* PbBa₂TlO₆ (Fm3̄m), wavelength: 633, thickness: 200: PBEsol least plasma energy over polarisations 2.92 eV, width of the clear window above the lowest plasmon 0.00 eV, reflectance at 633 nm 12 %, plasmonic quality −ε1/ε2 at 633 nm 0.00, lightness L* 36, redness a* 8
* BaTi2P2O (P4/mmm): PBEsol computed band gap 0.00 eV
* MoTiZr₂Ge₂ (Immm): a learned potential, harmonic, on a structure that the potential relaxed and DFT didn't lowest optical phonon at Γ (negative if imaginary) by a learned potential 119 cm⁻¹, highest phonon at Γ without the LO shift by a learned potential 310 cm⁻¹, lowest phonon among the waves that double the cell (negative if imaginary) by a learned potential 63 cm⁻¹, most imaginary phonon (negative, or 0 if there is none) by a learned potential 0 cm⁻¹, top of the phonon spectrum by a learned potential 315 cm⁻¹, mean phonon frequency by a learned potential 197 cm⁻¹
* B2 PtSc: r²SCAN volume 17.7 Å³ per atom; vs lab value: volume = 17.48 Å³/atom (diffraction)
* GaLu₃O₆ (R3̄): a learned potential, harmonic, on a structure that the potential relaxed and DFT didn't lowest optical phonon at Γ (negative if imaginary) by a learned potential 89 cm⁻¹, highest phonon at Γ without the LO shift by a learned potential 663 cm⁻¹, lowest phonon among the waves that double the cell (negative if imaginary) by a learned potential 64 cm⁻¹, most imaginary phonon (negative, or 0 if there is none) by a learned potential 0 cm⁻¹, top of the phonon spectrum by a learned potential 676 cm⁻¹, mean phonon frequency by a learned potential 335 cm⁻¹
* Bi₂Sn₂RbCs (P6̄m2): r2SCAN with spin-orbit coupling inversion energy by r2SCAN (negative if inverted) -0.58 eV
* KCoO2 (R-3m): r2SCAN+U volume 11.0 Å³ per atom; vs lab value: KCoO2 (P4/nmm): volume = 14.36 Å³/atom (diffraction)
* Ag4Al3Si3O12Cl (P-43n): r²SCAN volume 15.2 Å³ per atom